Computed values

* Cs4VS4 (P42/nmc, tetragonal): r2SCAN+rVV10 magnetic moment 0.11 μB per atom
* CoNi4Ru (C2/m, monoclinic): r2SCAN magnetic moment 1.07 μB per atom
* CoRuRh2 (Pmmm): r2SCAN magnetic moment 0.00 μB per atom
* Rb2U3S6 (C2/m): r2SCAN+rVV10 magnetic moment 0.73 μB per atom
* NbCoAl2 (P4/mmm): r2SCAN magnetic moment 0.00 μB per atom
* åkermanite-type Sr2CoSi2O7: r2SCAN+U magnetic moment 0.00 μB per atom; vs experiment: saturation moment per atom = 0.2917 μB (single crystal, in a saturating field, 2 K, high-field magnetization up to 32 T)
* PuTaO6 (C2/m, monoclinic): r2SCAN+U magnetic moment 0.00 μB per atom
* FeF2·2H2O (C2/m): r2SCAN+U+rVV10 magnetic moment 0.00 μB per atom
* Sc4GeP2 (Cmcm, orthorhombic): r2SCAN magnetic moment 0.00 μB per atom
* C4H14N2O10Te2V2 (P21/c, monoclinic): r2SCAN+U+rVV10 magnetic moment 0.00 μB per atom
* ScFe6Zn6 (Immm): r2SCAN magnetic moment 1.03 μB per atom
* PuPdSn (P63/mmc, hexagonal): r2SCAN magnetic moment 0.00 μB per atom
* Y3Sc3IrTe2 (P-62m, hexagonal): r2SCAN magnetic moment 0.13 μB per atom
* Sr5Ti5O13 (P-1, triclinic): r2SCAN+U magnetic moment 0.00 μB per atom
* K3Bi3UTe8 (R-3m, rhombohedral): r2SCAN+rVV10 magnetic moment 0.00 μB per atom
* AuCr2HS4 (P-6m2, hexagonal): r2SCAN magnetic moment 0.00 μB per atom